First-principles data

permingeatite (Cu3SbSe4) by HSE06+D3 => shear modulus (isotropic average) 26.6 GPa, isotropic Young's modulus 71.0 GPa, orientation-averaged Poisson's ratio 0.333, C11 90.6 GPa, C12 61.0 GPa, C13 59.9 GPa [observed: shear modulus = 19 GPa (298 K), Young's modulus = 53 GPa (298 K), Poisson's ratio = 0.3 (polycrystal, 96.6% dense, 295 K, from measured sound velocities)]
Rh (space group Fm-3m) by OFR2 => compression modulus 292 GPa [observed: bulk modulus = 270.4 GPa (measurement temperature between 1 and 300 K)]
rocksalt rubidium iodide, using the r2SCAN-rVV10 relaxed structure by PBE0 => calculated energy gap 5.6 eV [observed: band gap = 6.0 eV (rocksalt, 80 K, direct, Γ15(3/2)-Γ1 interband threshold, optical absorption)]
SrMgF4 (space group P21) by r²SCAN0 => unit-cell parameter a 7.430 Å, unit-cell edge length b 16.798 Å, c-axis length 7.764 Å, β 105.01 degrees
monoclinic Pt3Ta (space group P21/m) by B3LYP => E_f -0.8 eV atom⁻¹
hexagonal Hg3AsS4Cl (space group P63mc), r²SCAN-relaxed geometry by evGW0 => calculated minimum vertical gap between the valence and conduction bands 3.17 eV
rutile germanium oxide (space group P42/mnm) by LDA => compression modulus 252 GPa [observed: bulk modulus = 259 GPa (tetragonal)]
ZrSiO4 (space group I41/amd) by HSE06 => low-frequency dielectric constant 12 [observed: static permittivity = 12 (tetragonal)]
orthorhombic MgCs2Ge3Se8 (space group P212121) by MS2 => unit-cell parameter a 7.744 Å, unit-cell edge length b 13.325 Å, c-axis length 17.888 Å [observed: a = 7.663, b = 12.724, c = 17.772 Å (293 K, diffraction, on the paper's own axes)]
columbite-type calcium metaniobate by optB86b-vdW => E_f -3.1 eV atom⁻¹ [observed: formation enthalpy = -2664 kJ/mol (powder, 298.15 K)]
hexagonal Sn3Y5 (space group P63/mcm) by vdW-DF-cx => unit-cell parameter a 8.875 Å, c-axis length 6.484 Å [observed: a = 8.902, c = 6.536 Å (hexagonal, hP16)]
orthorhombic ZnErCsTe3 (space group Cmcm), using the r2SCAN-rVV10 relaxed structure by DD-r²SCANH (remark: 4f levels left out) => calculated minimum vertical gap between the valence and conduction bands 2.56 eV [observed: band gap = 2.12 eV (approximate value)]
γ-Ni31Si12 by HSE06 => shear modulus (isotropic average) 67.9 GPa, isotropic Young's modulus 184 GPa, orientation-averaged Poisson's ratio 0.358, C11 318 GPa, C12 179 GPa, C13 165 GPa [observed: Ni31Si12 (P321): Young's modulus = 177 GPa (average in polycrystalline thin film)]
Nb5Ge3 (space group I4/mcm) by r²SCANh => atomic volume 17 Å^3/atom
Cr23C6 (space group Fm-3m) by rVV10 => atomic volume 10 Å^3/atom [observed: volume = 10.41 Å³/atom (diffraction)]
monoclinic Bi3O4Cl (space group C2/c) by rev-vdW-DF2 => atomic volume 19 Å^3/atom [observed: volume = 18.66 Å³/atom (293 K, diffraction)]
tetragonal Ag5CsTe3 (space group P42/mnm) by r²SCAN+rVV10 => E_f -0.3 eV atom⁻¹
kagome-staircase nickel orthovanadate by LAK => unit-cell parameter a 5.976 Å, unit-cell edge length b 11.477 Å, c-axis length 8.284 Å [observed: a = 5.934, b = 11.383, c = 8.238 Å (299 K, diffraction, on the paper's own axes)]
CsCl-type FeTi by B3LYP => unit-cell parameter a 2.957 Å [observed: a = 2.976 Å (bcc)]
L12 Pt3Cr by LDA => atomic volume 14 Å^3/atom [observed: volume = 14.52 Å³/atom (diffraction)]
spinel Sc2ZnS4 by SCAN => E_f -1.8 eV atom⁻¹
chalcopyrite ZnSnP2 (space group I-42d) by r²SCAN0 (remark: without LO-TO splitting) => highest-frequency Γ mode without LO–TO splitting 372 cm⁻¹
ilmenite-type cobalt metatitanate by B3LYP => calculated energy gap 3.9 eV [observed: band gap = 2.28 eV]
TlBiTe2 (space group R-3m), on the r2SCAN+rVV10 structure by HLE17 => calculated energy gap 0.8 eV
KDP-type ADA by AM05 => atomic volume 10 Å^3/atom [observed: volume = 9.53 Å³/atom (diffraction)]
alpha-SrSiO3 (space group C2/c) by revTPSS => E_f -3.1 eV atom⁻¹ [observed: formation enthalpy = -1633.9 kJ/mol (298 K)]
beta-NaFeO2-type lithium indium sulfide by BLYP => atomic volume 25 Å^3/atom [observed: volume = 22.43 Å³/atom (diffraction)]
cubic ytterbium monophosphide (space group Fm-3m) by optB88-vdW => compression modulus 70 GPa [observed: bulk modulus = 104 GPa (295 K, synchrotron powder X-ray diffraction under pressure)]
hexagonal Ni13Nd3B2 (space group P6/mmm) by BLYP => unit-cell parameter a 5.126 Å, c-axis length 11.103 Å [observed: a = 5.005, c = 10.904 Å (diffraction)]
orthorhombic aluminum tungstate by B3LYP (remark: without LO-TO splitting) => highest-frequency Γ mode without LO–TO splitting 1057 cm⁻¹
Li2EuGeS4 (space group I-42m) by HSEsol => calculated minimum vertical gap between the valence and conduction bands 2.06 eV
orthorhombic chromium(III) oxychloride (space group Pmmn) by MS2 (remark: in its own antiferromagnetic order) => net magnetization 0.0 Bohr magnetons per atom